Formula	Space group	Case	Functional	Theoretical smallest direct gap [eV]	experiment
HgTeSe$_2$	C2/m, No. 12	2D sheet, 1L	TPSS	1.649	-
antipolar orthorhombic ZrO$_2$	-	(0 1 0) facet, film 15.1 angstroms in thickness	HISS	5.964	bulk ZrO2 (monoclinic, P21/c): smallest direct gap = 5.3 eV (electron energy loss spectroscopy)
CaHgO$_2$	R$\bar{3}$m, No. 166	-	HSE06	4.303	-
RuSe2	Pa-3	(001) surface, 6.0 Å film	HSE06@PBE	1.342	-